First-principles data

Task: estimate the PET-OMat-S (machine-learned potential) result for ordered BaSi<sub>1.75</sub>Ge<sub>0.25</sub> (C2, #5).
Answer: Voigt–Reuss–Hill shear modulus 27.76 GPa, Young's modulus E in the Hill approximation 69.32 GPa, maximum phonon frequency at Γ (simulation cell) 384.3 cm-1 and mixing energy relative to BaGe<sub>2</sub> and BaSi<sub>2</sub> in the I41/amd structure 4.365 meV/atom

Task: estimate the PBEsol result for Ga<sub>13</sub>C<sub>2</sub> (0001) (R-3m, #166) (11.9 Å thick film).
Answer: electronic density of states near the Fermi level (within about 0.2 eV) 0.243 states/eV per atom

Task: estimate the r2SCAN+rVV10 result for zinc-blende Si<sub>0.5</sub>Ge<sub>0.5</sub> (110) (H-terminated 5.9 Å slab).
Answer: computed band gap 1.7 eV
In the lab, Si0.5Ge0.5 (alloy, amorphous) shows an optical gap of 1.43 eV (film, hydrogenated a-Si,Ge:H, about 50 at.% Ge, magnetron sputtered, Tauc plot).

Q: What does PBE give for a (100) thin film of PtGe<sub>2</sub> (approx. thickness 12 Å, Al instead of the outermost Ge)?
A: The ⟨d<sub>NN</sub>⟩ is 2.478 Å, the vertical height h between the lowest and highest atoms is 10.73 Å and the shortest interatomic distance between a substituted site and the remainder of the film is 2.445 Å.

Task: estimate the HSE06@PBE result for the (11-20) surface of ferroelectric LiNbO3 (R3c) (7.6 Å film).
Answer: ionisation energy 8.3 eV

Task: estimate the r2SCAN result for bcc Ag.
Answer: computed band gap 0.0 eV
As measured, Ag (Fm-3m) has a band gap of 0 eV (a metal, no gap).

Q: What does SevenNet-l3i5 (machine-learned potential) give for InAlO<sub>3</sub> (Cm, #8)?
A: The enthalpy of formation is -2.1 eV per atom.

Q: What does PBE give for BN (110) (F-43m, #216) (5.1 Å thick film)?
A: The ionisation energy is 6.5 eV.

Q: What does LDA give for LaNiZn (10-10) (P-62m, #189) (12.6 Å thick film)?
A: The work function Φ is 3.0 eV.

Q: What does PBEsol give for In<sub>2</sub>Ga<sub>2</sub>AlAs<sub>5</sub> (010) (Cm, #8) (8.2 Å thick film)?
A: The E<sub>vac</sub> − E<sub>CBM</sub> is 4.0 eV.

Task: estimate the LDA result for a zinc substitutional on aluminum in ScGaAlInO<sub>6</sub> (R3, #146) (1 in every 4 substituted).
Answer: computed maximum gap around the Fermi energy 3.011 eV and computed electronic gap between occupied and empty levels 0.000 eV

Q: What does PBE give for TaMn (100) (Cmmm, #65) (8.0 Å thick film)?
A: The magnetic moment is 0.9 Bohr magnetons per atom.

Q: What does PET-OMAD-S (machine-learned potential) give for a molybdenum substitutional on vanadium in TaVC (P-3m1, #164) (1 in every 8 substituted)?
A: The substitutional energy is 0.3 eV.

Task: estimate the r2SCAN result for HfZr<sub>2</sub>TiS<sub>4</sub>O<sub>4</sub> (C2, #5) (remark: doubtful).
Answer: electron band mass 0.61 m₀

Q: What does PBEsol give for TaTi (Pm-3m)?
A: The electronic density of states near the Fermi level (within about 0.4 eV) is 1.830 states/eV per atom.

Q: What does PBEsol give for ZnSnCTe (11-20) (R3m, #160) (7.6 Å thick film)?
A: The computed band gap is 0.5 eV.

Task: estimate the LAK result for matlockite-type BaFI.
Answer: computed band gap 4.5 eV

Task: estimate the PBEsol result for the (10-10) surface of Mg5In (P-62m) (9.6 Å film).
Answer: ⟨d<sub>NN</sub>⟩ 3.095 Å, separation of the film's two opposite outermost atomic planes 7.951 Å and minimum distance between any two atoms 3.083 Å

Q: What does HSE06@PBE give for ordered Cd<sub>0.5</sub>Zn<sub>0.5</sub>Se (11-20) (P3m1, #156) (8.3 Å thick film)?
A: The ionisation energy is 6.4 eV.

Q: What does PW91 give for the (111) surface of AuCu3-type ScIn3 (Pm-3m) (10.3 Å film) (remark: doubtful: it includes the strain energy of another functional's geometry)?
A: The γ<sub>surf</sub> is 0.5 J/m2.

Q: What does PBE give for Ta<sub>5</sub>NbC<sub>3</sub>N<sub>3</sub> (Imm2, #44)?
A: The electronic density of states near the Fermi level (within about 0.4 eV) is 0.327 states/eV per atom.

Q: What does revPBE+D3 give for Bi substituting for Sn in SnGe2O6 (C2/c) (1 in 4)?
A: The net spin magnetisation per cell is 1 μB and the maximum atom-resolved spin moment is 0.194 μB.

Q: What does LDA give for Ge substituting for In in In2S3 (R-3c) (1 in 12) (remark: doubtful: the moment doesn't fit the electron count, so bands are partly filled on this k-mesh)?
A: The net spin magnetisation per cell is 0.879 μB and the maximum atom-resolved spin moment is 0.158 μB.

Task: estimate the PBEsol result for Ca<sub>2</sub>AsH (P4/mmm, #123).
Answer: a-axis lattice constant 4.702 Å and unit cell dimension c 3.845 Å